DFT results

K2HOBr [#11], (100) surface plane, t_film = 6.3 Å by HISS+SOC => calculated band gap 5.29 eV
Mg4PdZn2 [#166], indium substitutional on magnesium (In(Mg)) (7-fold site), 1 in every 16 substituted by HSE06 hybrid DFT => density of states within about 0.4 eV of the Fermi level 0.289 states/eV per atom
FeCo3 [#164], (10-10) surface plane, t_film = 8.5 Å by GGA-PBEsol (remark: doubtful) => mean distance to the nearest neighbour 2.394 Å, distance between the film's outermost nuclei 7.144 Å, shortest distance between two atoms 2.331 Å
BaPd2P4 [#139] by PET-OMat-S (machine-learned potential) => volume 20.2 Å³ per atom
Hf2CrB6 [#191] by SevenNet-0 (machine-learned potential) => elastic constant C44 79.75 GPa, Poisson's ratio (Hill average) 0.286, longitudinal speed of sound in a polycrystal 5.751 km/s, transverse speed of sound in a polycrystal 3.150 km/s, elastic Debye temperature 499.4 K
ScInZnSe3 [#11], (010) surface plane, t_film = 3.9 Å by HSE06 hybrid DFT (remark: doubtful: it includes the strain energy of another functional's geometry) => surface energy 0.31 J/m²
LaNbO4 [I41/a], Ga substituting for Nb, 1 in 8 by r2SCAN meta-GGA => lattice constant a 5.398 Å, lattice constant c 11.66 Å, mean distance from the doped site to its 4 nearest neighbours 1.861 Å, change in volume per atom 0.030 %
V5Sb4 [#87], (110) surface plane, t_film = 13.8 Å by HSE06 hybrid DFT => work function 4.44 eV
HfZr2TiC2N2 [#12] by PET-OMat-S (machine-learned potential) => energy of mixing from HfTi3C2N2 and HfZr3C2N2 in the R-3m structure 33.74 meV/atom
SrSnGeO5 [#15], indium substitutional on germanium (In(Ge)), 1 in every 4 substituted by r2SCAN meta-GGA => substitution energy 3.48 eV
Ti2MoSb [#123], zirconium substitutional on titanium (Zr(Ti)), 1 in every 16 substituted by HSE06 hybrid DFT => substitution energy 0.24 eV
Ba2Sr6Ca [C2/m], (100) surface, 12.5 Å film by r2SCAN meta-GGA => work function 2.46 eV
Pd2AuTe6 [#162], (10-10) surface plane, t_film = 12.3 Å by HSE06 hybrid DFT => calculated band gap 0.00 eV
In2PSb [#122], (110) surface plane, t_film = 6.6 Å by GGA-PBEsol => ionization potential 4.84 eV
SrCeI4 [C2/c] by GGA-PBEsol => volume 37.1 Å³ per atom [lab value: volume 38.24 Å³/atom (diffraction)]
ZrCd [#129], (101) surface plane, t_film = 8.7 Å by HISS => calculated band gap 0.00 eV